When YVO3 (Pnma) is measured, the optical gap is 1.6 eV (at a low temperature, by spectroscopic ellipsometry, on a single crystal). Calculations on bromine on the oxygen site (4-fold site) in GdFeO3-type YVO₃ (1 out of 24) with r²SCAN yield a calculated largest energy gap near the Fermi level of 0.439 eV and a calculated energy of the lowest unoccupied state relative to the highest occupied state of 0.127 eV.
Calculations on a (11-20)-oriented TiNbCAs surface (space group P-6m2) (film 8.1 angstroms in thickness) with optB88-vdW yield a density of states within about 0.2 eV of the Fermi energy of 0.487 states/eV per atom.
With r²SCAN, we obtain for silver on the titanium site (site 1 of 2) in hexagonal BaTiO₃ (space group P6₃/mmc) (1 out of 6) a lattice constant a of 5.763 Å, a unit-cell parameter c of 14.05 Å, an average distance from the dopant site to its 6 nearest neighbors of 2.091 Å and a relative change in mean atomic volume of 1.977 %.
Calculations on Ta₂VO₆ (space group C2/m) with LDA+U yield a largest local spin magnetic moment μ_spin of 2.674 μB.
With r²SCAN, we obtain for a substitutional manganese impurity (site 1 of 2) in Ge-III (1 out of 48) a total spin magnetic moment of the cell of 3 μB and a largest local spin magnetic moment μ_spin of 3.831 μB.
With HSEsol, we obtain for Hf₃SnTe₄ (space group I4mm) a calculated band gap of 0.25 eV.
Calculations on a 2D form of SbSe₂ (space group C2/m) (1-layer-thick film) with revTPSS yield a calculated minimum direct energy gap of 1.710 eV.
Calculations on Sn substituting for In (4-fold site) in Pd3In7 (space group Im-3m) (1 in 28) with r2SCAN-L yield a density of states within about 0.4 eV of the Fermi energy of 0.236 states/eV per atom.
Calculations on a (010)-oriented PbSnS₂ surface (space group Pmmn) (film 8.8 angstroms in thickness) with WC yield a valence band maximum below the vacuum level of 4.06 eV.
Calculations on CuAg₃Si₂Se₆ (space group P1) with r²SCAN yield a mean atomic volume of 23.4 Å³ per atom.
Calculations on RaAs₂O₆ (space group P-31m) with HSE yield a m_e* of 0.39 mₑ.
With GGA-PBEsol, we obtain for TiCo₄Cu (space group F-43m) a magnetic moment of 0.65 Bohr magnetons per atom.
Calculations on Zr₂TiV₆Mn₃ (space group Immm) with GGA-PBEsol yield a mean atomic volume of 13.8 Å³ per atom.
Calculations on PdNi₃Se₆ (space group R3) with GGA-PBEsol yield a density of states within about 0.4 eV of the Fermi energy of 0.569 states/eV per atom.
With LAK, we obtain for a neutral oxygen vacancy (next to 3 Li and 3 Ta) in Li₃TaO₄ (space group I-43m) (pure-element reservoirs, 32-atom supercell) (remark: doubtful: it includes the strain energy of another functional's geometry) an energy of formation of 6.29 eV.
With HSE, we obtain for molybdenum on the zinc site in ZnTe (1 out of 16) a calculated energy of the lowest unoccupied state relative to the highest occupied state of 1.492 eV.
With LDA, we obtain for a neutral yttrium interstitial in YZrAs (space group I4/mmm) (supercell of 30 atoms) a density of states within about 0.4 eV of the Fermi energy of 0.759 states/eV per atom.
Calculations on a (10-10)-oriented PdNiSn₂ surface (space group P-3m1) (film 13.9 angstroms in thickness) with LDA (remark: doubtful: it includes the strain energy of another functional's geometry) yield an E_surf of 1.22 J m-2.
Calculations on arsenic on the sulfur site (site 5 of 6) in WVS₃Te (space group P3m1) (1 out of 18) with r²SCAN (remark: doubtful: it includes the strain energy of another functional's geometry) yield an energy of substitution of 1.47 eV.
With HSE, we obtain for a neutral fluorine vacancy (7-fold site) in SrAg₆F₈ (space group R-3) (supercell of 30 atoms) a calculated largest energy gap near the Fermi level of 1.745 eV and a calculated energy of the lowest unoccupied state relative to the highest occupied state of 0.000 eV.
Calculations on a neutral barium vacancy (12-fold site) in Ba₃In₂O₅Se (space group P4/mmm) (pure-element reservoirs, 33-atom supercell) with vdW-DF3-opt2 (remark: doubtful: it includes the strain energy of another functional's geometry) yield an energy of formation of 7.72 eV.
Measurements on bulk Rh2O3 (I, R-3c) find a band gap of 1.4 eV. Calculations on the (100) surface of Rh₂O₃(II) (film 10.8 angstroms in thickness) with HSE yield a calculated band gap of 2.15 eV.
Calculations on a (010)-oriented LaScNiS₃ surface (space group P2₁/m) (film 9.3 angstroms in thickness) with HLE16 yield a valence band maximum below the vacuum level of 5.39 eV.
With GGA-PBEsol, we obtain for TiRh₂Ge (space group I4/mmm) a Debye temperature Θ_D from the average sound velocity of 389.0 K.
With HSE, we obtain for scandium on the indium site in B2 PdIn (1 out of 16) an energy of substitution of -1.17 eV.
With GGA-PBEsol, we obtain for a (010)-oriented V₄NiGa surface (space group Cmmm) (film 6.2 angstroms in thickness) an E_surf of 3.53 J m-2.
Calculations on a (010)-oriented ZnGePAs surface (space group Cc) (film 15.7 angstroms in thickness) with HSE yield a calculated minimum direct energy gap of 1.727 eV.
Calculations on gold on the palladium site in BaPdCuGa₂ (space group Cmme) (1 out of 6) with v2-sregTM yield a density of states within about 0.4 eV of the Fermi energy of 0.543 states/eV per atom.
Calculations on Mg₃Cd₃La₈Ge₂ (space group I4/mmm) with r²SCAN yield a mean atomic volume of 29.7 Å³ per atom.
With TASK, we obtain for Cu₂CoIrS₄ (space group Pm) (remark: doubtful) a hole conductivity effective mass (directional harmonic mean) of 1.328 mₑ.
With GGA-PBEsol, we obtain for the (10-10) surface of Pt3Sn (space group P63/mmc) (9.8 Å film) a density of states within about 0.2 eV of the Fermi energy of 0.882 states/eV per atom.
With r2SCAN+SOC, we obtain for a (110)-oriented Pd₅Ag surface (space group P4/mmm) (film 11.7 angstroms in thickness) (remark: doubtful: it includes the strain energy of another functional's geometry) an E_surf of 1.60 J m-2.